At the PET-MAD-S 1.6 (machine-learned potential) level, nickel oxide (Ni3O4) (#227) shows a V/N of 9.2 Å³ per atom.
At the PET-OMat-S (machine-learned potential) level, L12 NiAu3 shows a V/N of 16.2 Å³ per atom.
At the PET-MAD-S 1.6 (machine-learned potential) level, ordered InSb0.75As0.25 (#156) shows a V/N of 33.2 Å³ per atom.
According to PET-OMat-S (machine-learned potential), TiBi (P63/mmc) has a V/N of 24.3 Å³ per atom.
Experiment gives GaInO3 (P63/mmc) a volume of 11.42 Å³/atom (diffraction). According to SevenNet-0 (machine-learned potential), gallium indium oxide (GaInO3) (#167) has a V/N of 11.3 Å³ per atom.
At the DFT-PBE level, Hf3ZrO8 (Amm2) shows a V/N of 11.3 Å³ per atom.
At the DFT-PBE level, manganese sulfide (Mn3S4) (#227) (remark: not the ground state) shows a V/N of 18.5 Å³ per atom.
According to PET-MAD-S 1.6 (machine-learned potential), CdZn4S5 (I-4m2) (+3% biaxial strain in the (110) plane) has a V/N of 21.0 Å³ per atom.
At the PET-OMat-S (machine-learned potential) level, thallium tantalum selenide (Tl3TaSe4) (#217) shows a V/N of 32.9 Å³ per atom.
When SnO2 (P42/mnm) is measured, the volume is 11.92 Å³/atom (diffraction). According to DFT-PBE, tin oxide (SnO2) (#180) has a V/N of 23.1 Å³ per atom.
At the DFT-PBEsol level, orthorhombic MgGeN2 (Pna21) (+2% biaxial strain in the (001) plane) shows a V/N of 12.1 Å³ per atom.
According to rev-vdW-DF2, AlBN2 (#189) has a V/N of 11.1 Å³ per atom.